Simulation summary

[DFT-PBEsol] HfAs2 [P4/nmm] (remark: without LO-TO splitting): highest phonon wavenumber at q = 0 (without LO–TO splitting) = 230 cm⁻¹
[r²SCAN+D3(BJ)] tetragonal H4NBr: calculated bandgap energy = 4.96 eV
[MACE-MPA-0+D3(BJ) (machine-learned potential)] AgNO3 [R-3c]: atomic volume = 13.7 Å3/atom; vs experiment: AgNO3 (Pbca): volume 12.97 Å³/atom (diffraction)
[evGW0@r²SCAN] InGaCdO4 [R3m], at the lattice parameters of InGaZnO4: calculated minimum direct band gap = 2.669 eV
[DFT-r2SCAN] Sc6SiGeC2 [Fm-3m], +1.6% equibiaxial strain in (001), other strain components zero (remark: without LO-TO splitting): highest phonon wavenumber at q = 0 (without LO–TO splitting) = 593 cm⁻¹
[DFT-r2SCAN] CdPb2S3 [Immm]: density ρ = 7.029 g cm⁻³, mean nearest-neighbor separation = 2.803 angstrom, length of lattice vector a = 4.054 angstrom, lattice parameter b = 5.895 angstrom, c-axis length = 12.32 angstrom, Cd-site bond length averaged over the 6 nearest neighbours = 2.800 angstrom
[TPSS] NbRu3Si2 [P4/mmm]: average DOS within approximately ±0.2 eV of the Fermi level = 0.527 states/eV per atom
[DFT-PBEsol] ZrSi3C4 [Amm2]: atomic volume = 11.7 Å3/atom
[DFT-PBEsol] Pt3Ni2Cu [P4/mmm]: density ρ = 16.33 g cm⁻³, mean nearest-neighbor separation = 2.603 angstrom, length of lattice vector a = 2.698 angstrom, c-axis length = 10.70 angstrom, Cu-site bond length averaged over the 12 nearest neighbours = 2.660 angstrom
[DFT-PBEsol] Mg4Se7O [R3] (remark: doubtful): orientationally averaged electronic relative permittivity ε_r,∞ = 8.602, zero-frequency electronic refractive index (directional average) = 2.933
[DFT-r2SCAN] Si3C [Imm2], on the lattice of Ge3C (remark: without LO-TO splitting): highest phonon wavenumber at q = 0 (without LO–TO splitting) = 607 cm⁻¹
[MACE-MPA-0 (machine-learned potential)] Ba3Mg4O7 [Immm] (remark: doubtful: it relaxed to a cell whose proportions differ from the given one's by over 8%): lowest Γ-point phonon frequency excluding acoustic modes (imaginary reported as negative) = -312.3 cm⁻¹